At the Tersoff (force field) level, Ge₅Si₁₁ (space group Pm, No. 6) ((001) biaxial strain, ε = +1%) shows an average volume per atom of 21.1 A^3/atom.

At the DFT-PBE level, CuAl₂ (copper dialuminide) (space group Fm-3m, No. 225) (in the PtAl₂ lattice) shows a near-Fermi-level density of states (DOS, window half-width ≈ 0.2 eV) of 0.312 states/eV per atom and a ⟨vF⟩ of 10.90 10⁵ m/s.

According to hybrid DFT (HSE06), 4H-germanium ((0001) biaxial strain, ε = -2.4%) has a calculated VBM–CBM gap of 0.53 eV.

According to DFT-PBE, Y₂Co₃Ga₉ (space group Cmcm, No. 63) has a length of lattice vector a of 12.75 Å, a cell length b of 7.394 Å and a lattice constant c of 9.443 Å.

According to DFT-PBEsol, Cr₄S₃Se₃ (space group R3, No. 146) (+0.8% [0001] uniaxial strain) has a net magnetization of 0.00 μB/atom.

According to LDA (VWN), bcc indium metal has a near-Fermi-level density of states (DOS, window half-width ≈ 0.2 eV) of 0.471 states/eV per atom and a ⟨vF⟩ of 14.40 10⁵ m/s.

According to Tersoff (force field), SiGe (space group P3m1, No. 156) (-0.5% [1-100] uniaxial strain) has an average volume per atom of 21.2 A^3/atom.

According to PBE+D3, BaClI (space group F-43m, No. 216) has an average volume per atom of 40.9 A^3/atom.

According to BLYP, SrZrO₃ (strontium zirconium trioxide) (space group Pm-3m, No. 221) (5 GPa) has a bulk modulus B0 of 167 GPa. In experiments on SrZrO3 (Pnma) at ambient pressure, the bulk modulus is 157 GPa (powder, quoted from McKnight et al. and Knight and Bull).

According to revPBE, TaTiGeSi₃ (space group C2, No. 5) has a near-Fermi-level density of states (DOS, window half-width ≈ 0.2 eV) of 0.273 states/eV per atom.

At the DFT-PBEsol level, CrTiNbN3 (space group P-3m1) (+1.2% uniaxial strain along [0001]) shows a near-Fermi-level density of states (DOS, window half-width ≈ 0.4 eV) of 0.478 states/eV per atom, a spin polarisation near the Fermi level of 4.98 %, a maximum spin magnetic moment on a single atom of 2.173 μ_B and a uniaxial stress σ (positive in tension) of 3.204 GPa.

At the DFT-PBE level, Zn3SeTe2 (space group P3m1) shows a calculated VBM–CBM gap of 0.77 eV.